Calculated properties

formula, space group, system, functional, remark, theoretical smallest direct gap [eV], measured
trigonal ordered In0.5Ga0.5N, #156, P = 6 GPa, GW (G0W0@LDA), -, 1.184, "In0.5Ga0.5N (alloy, wurtzite, P63mc): band gap 1.75 eV (film, 295 K, optical absorption)"
hexagonal indium monotelluride, #194, -1.2% biaxial strain parallel to (0001), DFT-LDA, -, 0.348, "InTe (P63/mmc): band gap 2.1 eV (film, 1 layer, scanning tunnelling spectroscopy)"
PbZnSSe, P3m1, -, HSE06 hybrid DFT, -, 2.284, -
monoclinic ordered Sn0.25Ge0.75O2, #12, -, DFT (PBEsol), -, 0.842, -
orthorhombic ordered W0.75Mo0.25S2, #44, -, PBE+D3(BJ), -, 1.519, "W0.75Mo0.25S2 (alloy, P63/mmc): optical gap 1.9 eV (1 layer, reflectance contrast at room temperature)"
Ba2YGaTe5, Cmc21, -2.4% uniaxial strain along [001], HSE06@PBE, -, 0.885, "unstrained Ba2YGaTe5 (Cmc21): band gap 1.08 eV (powder, diffuse reflectance)"
ordered Sn0.5Ge0.5Se, -, "2D sheet, +0.8% in-plane uniaxial strain perpendicular to the shortest lattice vector", GLLB-SC, "doubtful: the k-points may have missed a band edge, or a crossing of bands", 1.734, -
orthorhombic zinc tin nitride, #33, -, PW91, doubtful: the gap is so narrow that the bands may be crossed or inverted, 0.109, -
rhombohedral BiAlO3, -, -, HSE06 hybrid DFT, -, 4.041, -
ZrO2, P42/nmc, +2% biaxial strain in the (001) plane, HSE06@PBE, -, 5.788, "ZrO2 (tetragonal, P42/nmc): smallest direct gap 5.87 eV (film, nanostructure, 5 nm layers in Al2O3 nanolaminate, Al2O3 absorption subtracted, optical transmission and reflection)"
wurtzite-derived magnesium germanium nitride, -, -, HSE06@PBE, -, 4.300, "MgGeN2 (Pna21): band gap 4.28 eV (film, optical transmittance)"
HfZrO4, Pc, -, r2SCAN+D3(BJ), -, 4.393, -
monoclinic Li5HfP3, #15, -0.8% biaxial strain parallel to (001), PBE0@PBE, -, 2.592, -
monoclinic K2Hg3Ge2Se8, #5, using the K2Hg3Ge2S8 cell parameters, PBE+D3(BJ), -, 1.092, -
TlGaSSe, -, 2D sheet, HSE06@PBE, -, 1.350, -
wurtzite AlP, P63mc, on the lattice of GaP, GW (G0W0@PBE), -, 3.328, unstrained AlP (F-43m): smallest direct gap 3.62 eV (experimental value from Madelung's handbook)